According to r2SCAN meta-GGA, orthorhombic Ge3Si5 (Cmm2) (ε = +1.6% along [010], all other strain components zero) (remark: without LO-TO splitting) has a top zone-centre optical mode of 487 1/cm.
According to vdW-DF-C09, rhombohedral GaAlSb2 (R3m) has a volume of 29.5 Å³/atom.
At the GFN1-xTB (tight binding) level, orthorhombic Sn2Si3Ge5 (Imm2) (+1% (001) biaxial strain) shows a strain energy per atom of 1.486 meV atom⁻¹ and an average in-plane stress (tensile positive) of 0.945 GPa.
According to PET-OMAD-S (machine-learned potential), orthorhombic VCoSi (Pnma) (+0.5% (001) biaxial strain) has a volume of 11.7 Å³/atom. In experiments on unstrained VCoSi (Pnma), the volume is 12.23 Å³/atom (293 K, diffraction).
According to PBE+D3(BJ), hexagonal WSSe (P-6m2) (+1% (0001) biaxial strain) has a length of lattice vector a of 3.245 Å, a lattice parameter c of 12.41 Å, a density of 8.656 g/cm³, a mean nearest-neighbour distance of 2.478 Å, a minimum distance from Se to its nearest neighbors of 2.528 Å and a first-shell Se bond distance (max.) of 2.528 Å.
According to r²SCAN+rVV10, monoclinic SnGeSeTe (Pm) has a length of lattice vector a of 4.731 Å, a unit cell dimension b of 4.104 Å, a lattice parameter c of 11.48 Å, a density of 5.931 g/cm³, a mean nearest-neighbour distance of 2.674 Å and a cell angle beta (conventional cell) of 91.03 deg.
According to DFT (PBEsol), trigonal Ga3AsSb2 (P3m1) has a volume of 26.6 Å³/atom.
At the r2SCAN meta-GGA level, monoclinic AlBP2 (C2/m) (remark: doubtful: the gap is so narrow that the bands may be crossed or inverted) shows a theoretical minimum direct band gap of 0.074 eV.